According to HSE06, rhombohedral Be₂Al₂SnO₇ in No. 155 has a calculated lowest direct bandgap of 4.62 eV.
According to r2SCAN, CoPt3 in Pm-3m has a largest local moment of 2.30 Bohr magnetons, a μ_0M_s of 0.62 T, a magnitude of the spin polarisation P at the Fermi energy of 8 % and a ferromagnetic stabilization energy relative to the lowest competing magnetic order of 50 meV per magnetic atom. When CoPt3 (Pm-3m) is measured, the ordered moment is 1.64 μB (for Co, polarized neutron diffraction) and the saturation magnetisation is 0.377 T.
At the r2SCAN level, cubic La₄Rh₆Pd₇ in No. 229 shows a formation energy from the elements of -0.53 eV per atom.
At the r²SCAN+rVV10 level, the (111) face of cubic rhodium dihydride in No. 225 shows a surface formation energy of 1.08 J/m^2.
According to PBEsol, ZrRhP in Pnma has a net magnetization of 0.00 μ_B/atom.
According to VASP (PBE+U), Ba–O in 10 nm of Ga17In19N36 has a defect level above the VBM of 0.6001 eV, a log10 of the nonradiative SRH lifetime of -8.61 s and an IQE at an injection current density of 1000 A cm⁻² of 16.4 %.
At the VASP (PBEsol with hybrid band edges) level, GeO₂–SnO₂ alloy (5% SnO₂) doped with In to 10^15 cm⁻³, grown at 1050 °C, anion share 1 and a hydrogen partial pressure of 10^0 bar, with a post-growth anneal at 750 °C (remark: hydrogen from H2 or its compound with the anion, whichever gives it the lower chemical potential) shows an acceptor ionisation energy of 0.118 eV.
According to evGW0, orthorhombic Al₂SiO₅ in No. 58 has a calculated band gap of 8.74 eV. Measurements on it find a band gap of 9.2 eV (andalusite, 300 K, normal-incidence specular reflectance).
At the r²SCAN+rVV10 level, tetragonal ThPt₂Ge₂ in No. 129 shows a mean atomic volume of 18.9 Å³ per atom.
At the HSE06 level, orthorhombic cesium telluride in No. 62 shows a calculated band gap of 2.65 eV. Experiment gives it a band gap of 3.3 eV.
According to r2SCAN, CsCl-type rubidium hydride has a mean atomic volume of 22.8 Å³ per atom. In experiments on RbH (Fm-3m), the volume is 27.35 Å³/atom (298 K, diffraction).
At the r2SCAN level, tetragonal AcPd₂ in No. 139 shows a mean atomic volume of 23.0 Å³ per atom.
At the rev-vdW-DF2 level, trigonal Na₂Zn₃PdCl₁₂ in No. 162 shows a crystallographic density D_x of 3.16 g/cm3 and a signed distance to the hull of all other phases (positive above) of 46 meV atom⁻¹.
At the r2SCAN level, orthorhombic Sm₃Cu₄Si₄ in No. 71 shows a formation energy from the elements of -0.64 eV per atom.
At the DD-RSH-CAM with spin-orbit coupling level, orthorhombic Ba₂InSbTe₅ in No. 36 shows a calculated DD-RSH-CAM E_g(min. direct) − E_g(fundamental) of 0.25 eV.
At the r2SCAN level, trigonal Zr₃Ni₃CuSn₃ in No. 156 shows a crystallographic density D_x of 8.11 g/cm3, a signed distance to the hull of all other phases (positive above) of 93 meV atom⁻¹, an E_coh per atom of 5.06 eV per atom and a density of states at the Fermi level of 0.25 per eV per atom.